Calculated properties

1. Ni$_3$Sb (space group Pm$\bar{3}$m, #221): DFT-PBEsol bulk modulus B$_0$ 192 GPa
2. AgCu$_3$Al (space group R3m, #160): PET-OMat-S (machine-learned potential) bulk modulus B$_0$ 117 GPa
3. ordered Sn$_{0.2}$Si$_{0.8}$C (space group P3m1, #156): PET-MAD-S 1.6 (machine-learned potential) bulk modulus B$_0$ 196 GPa
4. MgHf$_2$O$_5$ (space group Cmcm, #63): DFT-PBEsol bulk modulus B$_0$ 161 GPa
5. B2 RuHf: DFT (LDA) bulk modulus B$_0$ 228 GPa
6. ZrTaGe2Si2 (space group C2): SevenNet-0 (machine-learned potential) bulk modulus B$_0$ 142 GPa
7. PtAu (space group Pm$\bar{3}$m, #221): DFT-PBE bulk modulus B$_0$ 184 GPa
8. Tl$_2$WCl$_6$ (space group Fm$\bar{3}$m, #225): DFT-PBE bulk modulus B$_0$ 13 GPa
9. MoNi$_2$Al (space group Fm$\bar{3}$m, #225): PET-OMat-S (machine-learned potential) bulk modulus B$_0$ 191 GPa
10. zincblende aluminum nitride: PET-MAD-S 1.6 (machine-learned potential) bulk modulus B$_0$ 192 GPa [experimental value: AlN (P63mc): bulk modulus 211 GPa]
11. ordered MgCl$_{1.5}$Br$_{0.5}$ (space group P3m1, #156): PET-OMat-S+D3(BJ) (machine-learned potential) bulk modulus B$_0$ 26 GPa
12. Ga3P2As (space group I-4m2): DFT (LDA) bulk modulus B$_0$ 85 GPa
13. SnSi3O8 (space group C2): MACE-MPA-0+D3(BJ) (machine-learned potential) bulk modulus B$_0$ 13 GPa
14. ordered CdSe$_{0.5}$Te$_{0.5}$ (space group P3m1, #156): DFT-PBE bulk modulus B$_0$ 39 GPa
15. Nb$_2$VRu$_3$Si$_3$ (space group Amm2, #38): SevenNet-0 (machine-learned potential) bulk modulus B$_0$ 214 GPa
16. SiGe (space group R-3m), on the lattice of SiSn: DFT-PBEsol bulk modulus B$_0$ 22 GPa